formula  space group  case  theory  remark  result  measured
Ba2Ca2As2O  I4/mmm  -  r²SCAN0  -  calculated lowest direct bandgap 2.013 eV  -
HfZrRh2P2  R3m  -  hybrid DFT (HSE06)  -  calculated Eg 1.8 eV  -
Mg2CdO3  P-3m1  -  PET-OMAD-S (machine-learned potential)  -  elastic constant C44 90.32 GPa; ν_VRH 0.240; speed of sound (longitudinal, polycrystalline) 7.080 km/s; vt (polycrystal) 4.142 km/s; elastic-constant Debye temperature TD 623.2 K  -
BaAlGaO4  P1  -  vdW-DF3-opt2  -  cell volume per atom 15 Å^3/atom  -
In4PAs3  P3m1  -  DFT (r2SCAN)  doubtful  c-axis phonon thermal conductivity κph at T = 300 K 24.55 W/(m K)  -
AlAsO4  I-4  +1% biaxial strain parallel to (001)  CHGNet 0.3.0 (machine-learned potential)  -  cell volume per atom 17 Å^3/atom  unstrained AlAsO4 (P3121): volume 13.68 Å³/atom (diffraction)
CaOs2As2  I4/mmm  -  DFT (PBEsol)  -  DOS near EF (about ±0.2 eV) 0.333 states/eV per atom; Hill shear modulus 62.95 GPa; E_VRH 160.7 GPa; elastic constant C11 256.9 GPa; elastic constant C12 98.10 GPa; elastic constant C13 67.00 GPa  -
Zr6AlGa2C3  C2/m  -  DFT (r2SCAN)  -  cell volume per atom 17 Å^3/atom  -
MgYSc2O  P4/mmm  -  MACE-MPA-0 (machine-learned potential)  -  Hill shear modulus 46.08 GPa; E_VRH 117.1 GPa; elastic constant C11 116.5 GPa; elastic constant C12 77.73 GPa; elastic constant C13 58.57 GPa; elastic constant C33 141.6 GPa  -
Sc3PtO  Pm-3m  -  MACE-MPA-0 (machine-learned potential)  without LO-TO splitting  top zone-centre optical mode 390 cm-1  -
Nb3Au  Pm-3n  +1% biaxial strain parallel to (110)  DFT-LDA  -  cell volume per atom 17 Å^3/atom  unstrained Nb3Au (Pm-3n): volume 17.56 Å³/atom (diffraction)
TiPS  P4/nmm  -  LDA (VWN)  -  DOS near EF (about ±0.2 eV) 0.497 states/eV per atom  -
Ir3Ni2  C2/m  -  hybrid DFT (HSE06)  -  calculated Eg 0.0 eV  -
In5NP2As2  R3m  -  DFT (PBEsol)  without LO-TO splitting  top zone-centre optical mode 494 cm-1  -
Cu2Ga2SeS3  C2  -  HSEsol  -  bulk modulus 84 GPa  -
In3AlAs2Sb2  P3m1  -  DFT (r2SCAN)  -  cell volume per atom 30 Å^3/atom  -
Ra4SrO5  I4/m  lattice parameters set to Ba4SrO5 values  DFT (r2SCAN)  -  ⟨dNN⟩ 2.622 angstrom; average distance from the Ra site to its 6 nearest neighbors 2.775 angstrom  -
In2PSb  I-42d  -  PBEsol+D3(BJ)  doubtful: it includes the strain energy of another functional's geometry  formation enthalpy -0.1 eV per atom  -
W2MoSi2C5  P3m1  -  DFT (r2SCAN)  -  formation enthalpy 0.3 eV per atom  -
CsRbSr2P2  P4mm  -  PBEsol+D3  -  reciprocal of the direction-averaged inverse hole effective mass 0.693 m0  -
Sc3In2Al  P4/mmm  -  hybrid DFT (HSE06)  without LO-TO splitting  top zone-centre optical mode 282 cm-1  -
Al3B2As5  R3m  -  PET-MAD-S 1.6 (machine-learned potential)  -  formation enthalpy -0.2 eV per atom  -
Sn2Ge2SSe3  Pm  +3% biaxial strain in the (001) plane, other dimensions held  hybrid DFT (HSE06)  -  calculated lowest direct bandgap 1.611 eV  -
SiC  Imm2  -  DFT (r2SCAN)  -  a-axis lattice constant 3.092 angstrom; cell length b 9.388 angstrom; cell length c 4.500 angstrom; crystal density 3.058 g/cm3; ⟨dNN⟩ 1.767 angstrom; minimum distance from Si to its nearest neighbors 1.896 angstrom  SiC (α, P63mc): density 3.2 g/cm³ (ceramic, sintered)